Calculated properties

According to MACE-MPA-0 (machine-learned potential), the cesium cobalt chloride CsCoCl3 [P63/mmc, No. 194] has a highest Gamma-point phonon wavenumber of the calculated cell of 246.6 cm-1.

At the r2SCAN level, a (110) slab of Ti2HgSn intermetallic [Pmmm, No. 47] (7.3 Å film) shows an E_vac − EF of 4.24 eV.

According to LDA, a sheet of 4H-SnS2 [P63mc] (1 layer) has an E_vac − E_CBM of 5.53 eV. In the lab, SnS2 (P-3m1) shows an electron affinity of 4.2 eV.

According to r²SCAN0, the yttrium scandium aluminum nitride Y2ScAlN4 [R-3m, No. 166] has a theoretical maximum bandgap in the neighbourhood of the Fermi energy of 2.255 eV and a theoretical E_gap (HOMO-LUMO) of 2.255 eV.

According to PBEsol, a (110) slab of cesium rubidium iodide Cs2RbI3 [I4/mmm, No. 139] (15.1 Å film) has an ionization potential of 5.51 eV.

According to HSE06, TiSiO4 [Pmc21, No. 26] has a theoretical lowest direct bandgap of 5.468 eV.

According to rev-vdW-DF2, Al2BN3 [Amm2, No. 38] has a ρ_calc of 2.690 g/cc, a mean nearest-neighbour distance of 1.579 angstrom, a lattice parameter a of 5.901 angstrom, a lattice constant b of 8.825 angstrom, a c-axis length of 5.064 angstrom and an average nearest-neighbor distance around B (CN = 3) of 1.472 angstrom.

According to LDA, the neutral copper interstitial (Cu_{i}) in Hf3S4Se2 [P-3m1, No. 164] (36-atom cell) (remark: doubtful) has a total spin magnetic moment of the cell of 0.002 μ_B and a highest spin moment of any atom of 0.000 μ_B.

At the r2SCAN level, the lithium niobium oxide LiNbO3 [C2/c, No. 15] shows a minimum interatomic distance of 1.878 angstrom.

At the r²SCAN+D3(BJ) level, N substituting for C (site 2 of 3) in SnC [P63mc] (1 in 18) (remark: doubtful: the moment doesn't fit the electron count, so bands are partly filled on this k-mesh) shows a total spin magnetic moment of the cell of 0.500 μ_B and a highest spin moment of any atom of 0.049 μ_B.

According to PBE+D3(BJ), a 2D form of CuScAsCl [R3m, No. 160] (3 layers) has a mean nearest-neighbour distance of 2.460 angstrom, a thickness t measured between outermost atomic centres of 17.94 angstrom and an average spacing between neighboring layers of 6.984 angstrom.

At the PBEsol level, the (100) ordered In0.8Al0.2Sb surface [Imm2, No. 44] (9.1 Å film) shows a theoretical E_gap of 0.72 eV.

According to r2SCAN, the (100) marcasite-type OsSb2 surface (8.9 Å film) has an E_surf of 1.99 J/m2.

According to PBE0@PBE, WSSe [Pm] has a theoretical maximum bandgap in the neighbourhood of the Fermi energy of 2.016 eV and a theoretical E_gap (HOMO-LUMO) of 2.016 eV. In experiments on WSSe (P3m1), the optical gap is 1.84 eV (film, 1 layer, photoluminescence band centre).

According to rSCAN, osbornite (TiN) has a DOS near EF (about ±0.4 eV) of 0.408 states/eV per atom.

According to PBE, a neutral O vacancy (2-fold site) in HfSnSi2O8 [I-4m2] (36-atom cell) has a maximum host-atom displacement of 0.248 angstrom.